First-principles data

AlBNP(11-20) in P3m1, no. 156, 6.3 Å film / HSE06@PBE / conduction band minimum below the vacuum level: 3.02 eV
Al5InN6 in P3m1, no. 156, oxygen atom occupying a nitrogen lattice site (O_N) (site 2 of 6), 16.7% O / PBEsol+D3 (remark: doubtful) / total magnetic moment per cell: 0.090 Bohr magnetons / largest local spin magnetic moment μ_spin: 0.010 Bohr magnetons
Co2Fe(001) in I4/mmm, no. 139, 21.3 Å film / LDA / density of states within about 0.2 eV of the Fermi energy: 1.323 states/eV per atom / DOS spin polarization near EF: -33.16 % / largest local spin magnetic moment μ_spin: 2.336 Bohr magnetons
fluorite-type CuAl2(110) in Fm-3m, no. 225, 16.4 Å film / r2SCAN / density of states within about 0.2 eV of the Fermi energy: 0.308 states/eV per atom
ZnCd5S2Se4 in P3m1, no. 156, neutral selenium on the sulfur site (Se_S) (site 1 of 2), 36-atom cell / PBE0@PBE / theoretical largest spacing between adjacent energy levels near the Fermi level: 2.232 eV
ordered CdS0.75Se0.25 in P3m1, no. 156 / PBE / a-axis length: 4.241 angstrom / lattice parameter c: 13.83 angstrom / theoretical density: 4.816 g/cc / avg. NN distance rNN: 2.581 angstrom / separation of the closest pair of atoms: 2.567 angstrom
ordered Ga0.5Al1.5O3 in R3, no. 146, neutral gallium vacancy defect (Vac_Ga), 40-atom cell, from the pure elements / PBEsol (remark: doubtful: it includes the strain energy of another functional's geometry) / formation energy E_f: 9.12 eV
niobium monoarsenide in P-6m2, no. 187 / PBE / a-axis length: 3.421 angstrom / lattice parameter c: 3.491 angstrom
TaSi3C2Ge2 in Pm, no. 6, neutral silicon on the germanium site (Si_Ge) (2-fold site), 32-atom cell / PBE / density of states within about 0.4 eV of the Fermi energy: 0.215 states/eV per atom
NiMgO2(11-20) in R-3m, no. 166, 4.5 Å film / PBE / avg. NN distance rNN: 2.007 angstrom / slab thickness d between the centres of the outermost atoms: 2.864 angstrom / separation of the closest pair of atoms: 1.956 angstrom
Al6P3As2Sb(100) in C2, no. 5, 12.0 Å film / PBE / theoretical energy band gap: 0.86 eV
half-Heusler MnNiSb(110) in F-43m, no. 216, 8.3 Å film / PBEsol (remark: doubtful: it includes the strain energy of another functional's geometry) / surface energy per unit area: 1.59 J/m²
stannous sulfide in Pnma, no. 62 / PBEsol / E_form: -0.50 eV per atom; vs lab value: formation enthalpy -100.4 kJ/mol (298 K, marked uncertain)
PtTaS3Se, isolated sheet / LDA / density of states within about 0.4 eV of the Fermi energy: 0.464 states/eV per atom
calcium nitride bromide in R-3m, no. 166, neutral calcium vacancy defect (Vac_Ca), under +2.25% of biaxial strain in the (0001) plane (on the ordered crystal's own axes), 28-atom cell, from the pure elements / PBE+D4 (remark: doubtful: it includes the strain energy of another functional's geometry) / formation energy E_f: 5.00 eV
rock-salt tin monotelluride in Fm-3m, no. 225 / vdW-DF / cell volume per atom: 35.9 Å^3/atom; vs lab value: volume 31.55 Å³/atom (diffraction)
disilicon dinitride oxide(010) in Cmc21, no. 36, 11.1 Å film / HSE06@PBE / ionization energy: 7.52 eV
ordered Sn0.5Ge0.5S(010) in Cm, no. 8, 7.9 Å film / vdW-DF2 / conduction band minimum below the vacuum level: 3.86 eV
LiAlSn2O6 in R3, neutral Sn vacancy (site 1 of 2), 40-atom cell, from the pure elements / PBE+D3 (remark: doubtful: it includes the strain energy of another functional's geometry) / formation energy E_f: 8.79 eV
rock-salt lead monoselenide(001), 12.3 Å film / PBEsol / ionization energy: 4.45 eV
WSiC2 in P63mc, (11-20) surface, 4.7 Å film / PBEsol / density of states within about 0.2 eV of the Fermi energy: 0.330 states/eV per atom
CuAl, slab cut parallel to the (110) plane, about 8 Å thick, with Ir for the outermost Al / PBEsol / E_vac − EF: 5.05 eV
Al4CoRh2Ru in P4mm, no. 99 / PET-OMat-S (machine-learned potential) / cell volume per atom: 13.1 Å^3/atom
CrTi2N3 in P-3m1, no. 164 / PBEsol / a-axis length: 2.970 angstrom / lattice parameter c: 7.059 angstrom